First-principles data

GeMgSeTe (P4/mmm, tetragonal); PET-OMAD-S (machine-learned potential); volume: 23.3 Å³ per atom
gallium aluminum nitride Ga₅AlN₆ (Pm, monoclinic); PET-OMat-S (machine-learned potential); volume: 11.6 Å³ per atom
yttrium scandium gallium nitride Y₆ScGaN₈ (C2/m, monoclinic); LDA; volume: 13.0 Å³ per atom
Mo3NbS4Se4 (P3m1); GFN1-xTB (tight binding) (remark: doubtful: it relaxed to a cell whose proportions differ from the given one's by over 8%); volume: 18.3 Å³ per atom
Zn2CdO3 (Cmc21); GGA-PBE; volume: 13.7 Å³ per atom
Zr₂CH (R-3m, rhombohedral); GGA-PBEsol; volume: 12.4 Å³ per atom
alpha-LiAlO₂, +0.75% biaxial strain parallel to (0001); MACE-MPA-0 (machine-learned potential); volume: 8.4 Å³ per atom [observed: unstrained LiAlO2 (P41212): volume 10.52 Å³/atom (diffraction)]
magnesium tin zinc oxide Mg₄SnZnO₆ (P2/m, monoclinic), at a pressure of 6 GPa; SevenNet-l3i5 (machine-learned potential); volume: 10.5 Å³ per atom